CaLaCuGe [F-43m] by HSE06 hybrid DFT => theoretical band gap 0.0 eV
CuFeAlO$_{4}$ [C222$_{1}$] by HSE06 hybrid DFT => theoretical band gap 3.3 eV
C2H20CuLi2N6O22P6 [P-1] by r²SCAN+rVV10 => theoretical band gap 1.3 eV
C$_{16}$H$_{14}$Br$_{2}$S$_{2}$ [P1] by HSE06 hybrid DFT => theoretical band gap 4.0 eV
Sc$_{2}$ZnSi$_{2}$ [P4/mbm] by r2SCAN meta-GGA => theoretical band gap 0.0 eV
NaPbErCl$_{6}$ [P$\bar{3}$1c] by HSE06 hybrid DFT (remark: 4f levels left out) => theoretical band gap 5.0 eV
Ba2OF2 [P42/mcm] by r2SCAN meta-GGA => theoretical band gap 2.7 eV
Na$_{2}$Nb$_{4}$O$_{11}$ [Cc] by HSE06 hybrid DFT => theoretical band gap 4.3 eV; vs expt.: Na2Nb4O11 (C2/c): band gap = 3.6 eV (powder)
Cl4 Cs2 F2 U1 [P-1, triclinic] by HSE06 hybrid DFT => theoretical band gap 3.6 eV
Ba$_{3}$CaP$_{2}$Cl$_{2}$ [Cm] by HSE06 hybrid DFT => theoretical band gap 1.9 eV
CeTi2O5 [P-1] by HSE06 hybrid DFT => theoretical band gap 0.9 eV
C7H10AgN3O3 [P-1] by r²SCAN+rVV10 => theoretical band gap 2.6 eV
Cs$_{2}$U$_{2}$Te$_{5}$ [Cmce] by HSE06 hybrid DFT => theoretical band gap 0.6 eV
Ta3VO8 [Cm] by r²SCAN+U => theoretical band gap 0.0 eV
Bi$_{4}$MgS$_{7}$ [Cm] by GW (G0W0@r²SCAN) => theoretical band gap 1.9 eV
Pu$_{3}$TeBr$_{7}$ [P3m1] by r²SCAN+rVV10 => theoretical band gap 0.9 eV
Na$_{2}$WF$_{7}$ [C2/c] by r²SCAN+U => theoretical band gap 2.0 eV
Li2Mg2(SO4)3 [Pbcn] by HSE06 hybrid DFT => theoretical band gap 7.8 eV
HfTi2Pd4As4 [Pm] by r2SCAN meta-GGA => theoretical band gap 0.0 eV
K$_{2}$NbI$_{4}$Br$_{2}$ [C2/m] by HSE06 hybrid DFT => theoretical band gap 1.5 eV
CaGe$_{7}$N$_{10}$ [Pc] by r2SCAN meta-GGA => theoretical band gap 2.8 eV
LaY2Au2 [P4/mbm] by r2SCAN meta-GGA => theoretical band gap 0.0 eV
NaSrInBr4 [Imma] by r²SCAN+rVV10 => theoretical band gap 3.0 eV
V$_{2}$(HPO$_{4}$)$_{3}$(PO$_{4}$) [P1] by HSE06 hybrid DFT => theoretical band gap 2.3 eV
Mg$_{2}$ZnCl$_{6}$ [P$\bar{3}$1m] by HSE06 hybrid DFT => theoretical band gap 6.3 eV
Rb$_{2}$MgTiS$_{4}$ [I$\bar{4}$] by HSE06 hybrid DFT => theoretical band gap 3.5 eV
NaSmTe$_{2}$ [R$\bar{3}$m] by HSE06 hybrid DFT (remark: 4f levels left out) => theoretical band gap 1.7 eV
Sr$_{2}$YFe$_{2}$AlO$_{7}$ [Ima2] by HSE06 hybrid DFT => theoretical band gap 2.3 eV
CuAu14Zn [Amm2] by r2SCAN meta-GGA => theoretical band gap 0.0 eV
HNO$_{3}$ [P2$_{1}$/c] by HSE06 hybrid DFT => theoretical band gap 6.0 eV
AcGaS$_{3}$ [C2/m] by HSE06 hybrid DFT => theoretical band gap 2.8 eV
Ca2P2S6 [R-3] by HSE06 hybrid DFT => theoretical band gap 3.8 eV